Calculated properties

* CdNa₂Cs₂P₂ [R-3m]: HSE06 calculated smallest valence-to-conduction band gap at the same k-point 1.502 eV
* MgSe (magnesium selenide) [P4₂/mnm]: r²SCAN0 calculated smallest valence-to-conduction band gap at the same k-point 4.667 eV [experiment: MgSe (zincblende, F-43m): band gap 4.0 eV]
* Be₂RbF₅ [C2], +4.5% shear strain between [010] and [100]: PBEsol0 calculated smallest valence-to-conduction band gap at the same k-point 10.30 eV
* Ge₂BiSbSe₅ [Cm]: optB86b-vdW (remark: doubtful: the gap is so narrow that the bands may be crossed or inverted) calculated smallest valence-to-conduction band gap at the same k-point 0.347 eV
* InLaLi₂Te₄ [P2/m]: HSE06 calculated smallest valence-to-conduction band gap at the same k-point 0.645 eV
* NaTaN2 [I-42d]: PBE0-1/3 calculated smallest valence-to-conduction band gap at the same k-point 5.127 eV
* Mg₂Hg₂Se₃Te [P-4m2], -1.6% biaxial strain in the (100) plane: HSE06 calculated smallest valence-to-conduction band gap at the same k-point 0.946 eV, E_strained − E_unstrained 3.408 meV atom⁻¹, average in-plane stress (tensile positive) -1.162 GPa
* Zn₂Pb₃Se₅ [R3m], +1% biaxial strain in the (0001) plane: DD-RSH-CAM calculated smallest valence-to-conduction band gap at the same k-point 1.332 eV
* InCuSiS₄ [I-4], on the lattice of CuInSiSe4: HSE06 calculated smallest valence-to-conduction band gap at the same k-point 2.454 eV
* In₂Au₂S₃Se [C2]: r²SCANh calculated smallest valence-to-conduction band gap at the same k-point 2.404 eV
* M-yttrium orthotantalate [C2/c]: r2SCAN calculated smallest valence-to-conduction band gap at the same k-point 4.816 eV [experiment: band gap 5.0 eV (transmittance)]
* CN [Pnnm], -4.5% biaxial strain in the (010) plane: HISS calculated smallest valence-to-conduction band gap at the same k-point 7.622 eV, E_strained − E_unstrained 92.56 meV atom⁻¹, average in-plane stress (tensile positive) -58.26 GPa